Computed values

B₄VZr₂ in #71 / HSE06 hybrid DFT / computed E_gap 0.00 eV
CdAs2 in I4122 / PET-OMat-S (machine-learned potential) (remark: without LO-TO splitting) / highest-frequency Γ mode without LO–TO splitting 242 cm⁻¹
Ti4S5O in C2 / r2SCAN meta-GGA / v_t (polycrystal) 3.886 km s⁻¹ / elastic Debye temperature θ_D 503.2 K
OsP₄ in #20 / DFT-LDA (remark: doubtful: it includes the strain energy of another functional's geometry) / E_form -0.44 eV/atom
O₄SnZn₂ in #65 / HSE06 hybrid DFT / E_form -1.58 eV/atom
Ba₂CsO₅Ta in #71 / HSE06 hybrid DFT / computed direct band gap 4.762 eV
ordered HfSe₁.₅Te₀.₅ in #156, -2.25% uniaxial strain along [1-100] / r²SCAN+D3(BJ) / V/N 26.2 A^3/atom
Mg₄N₆NbTa in #8 / OFR2 / direction-averaged hole mass m_h (harmonic mean) 1.816 mₑ
CdHfO3 in R-3 / r²SCAN+D3(BJ) (remark: without LO-TO splitting) / highest-frequency Γ mode without LO–TO splitting 661 cm⁻¹
CuHfRh₂ in #123 / r²SCAN+SOC / E_form -0.69 eV/atom
N₄NbTiV₂ in #156 / GGA-PBEsol / V/N 10.8 A^3/atom
ILaPt in #164, +0.75% biaxial strain in the (0001) plane / rVV10 / V/N 33.4 A^3/atom
Ge₅Mg in #189 / r2SCAN meta-GGA / V/N 18.7 A^3/atom
monoclinic AlNbO₄ in #12 / r2SCAN meta-GGA / E_form -3.16 eV/atom
Ge₃MoSiTi in #5 / r2SCAN meta-GGA / V/N 15.0 A^3/atom
MnPt8 in I4/mmm / MACE-MPA-0 (machine-learned potential) / E_form -0.18 eV/atom
As₂B₃Sb in #119, -2% biaxial strain in the (001) plane / PET-OMAD-S (machine-learned potential) / E_strain 9.108 meV atom⁻¹ / average in-plane normal stress (+ tensile, − compressive) -5.029 GPa
CdZn2S3 in Cc / r2SCAN meta-GGA (remark: without LO-TO splitting) / highest-frequency Γ mode without LO–TO splitting 328 cm⁻¹
chalcostibite CuS₂Sb in #62, +3.6% uniaxial strain along [100] / HSE06 hybrid DFT / cell length a 6.286 Å / lattice constant b 3.790 Å / lattice parameter c 14.46 Å / density 4.808 g/cm3 / mean NN distance 2.363 Å / shortest S–neighbor distance in the first coordination shell 2.334 Å [experimental value: CuS2Sb (orthorhombic chalcostibite, Pnma): a = 6.021, b = 3.802, c = 14.501 Å (powder XRD, on the paper's own axes); unstrained CuS2Sb (orthorhombic, Pnma): density = 4.98 g/cm³]
SSnTe₇Zr₃ in #156, -3.6% biaxial strain in the (0001) plane / r²SCAN+rVV10 / V/N 29.0 A^3/atom
chalcopyrite As₂GeMg / DFT-LDA / V/N 24.4 A^3/atom
double perovskite Ca₃O₆W, +1.2% biaxial strain in the (100) plane / GGA-PBEsol (remark: without LO-TO splitting) / highest-frequency Γ mode without LO–TO splitting 787 cm⁻¹ [experimental value: unstrained Ca3O6W (P21/c): highest zone-centre phonon = 811 cm⁻¹ (powder, Raman)]
As₂BaCa₂OSr in #107 / HSE06 hybrid DFT / softest optical mode frequency at q = 0 (negative if unstable) 75.95 cm⁻¹
FeCo2Ir6 in P-31m / optB86b-vdW (remark: not the ground state) / V/N 13.4 A^3/atom
Li2AgBiBr6 in R3 / r2SCAN meta-GGA / E_form -1.22 eV/atom
CuNO₃ in #167 / GGA-PBEsol / V/N 9.8 A^3/atom
AsAuSr₂ in #225 / GGA-PBEsol (remark: without LO-TO splitting) / highest-frequency Γ mode without LO–TO splitting 128 cm⁻¹
Cs2LiBiBr6 in Fm-3m / PBE0 / V/N 35.4 A^3/atom
ReAg8 in I4/mmm / HSEsol / magnetic moment per atom 0.37 μB per atom
Ag₂Al₂OS₃ in #7 / MACE-MPA-0 (machine-learned potential) / polycrystalline shear modulus in the Voigt-Reuss-Hill approximation 14.09 GPa / E_VRH 37.97 GPa / Γ-point frequency of the computational cell's topmost phonon branch 912.2 cm⁻¹ / mixing enthalpy with respect to Pna21 AgAlO₂ and Pna21 AgAlS₂ 15.45 meV atom⁻¹ / VRH Poisson's ratio 0.347 / polycrystalline longitudinal sound velocity 3.981 km s⁻¹
AgScSe₂ in #122, on the lattice of AgInSe2 / PET-MAD-S 1.6 (machine-learned potential) / softest optical mode frequency at q = 0 (negative if unstable) 16.86 cm⁻¹
Hg5Se3Te2 in Imm2 / r2SCAN meta-GGA / V/N 31.8 A^3/atom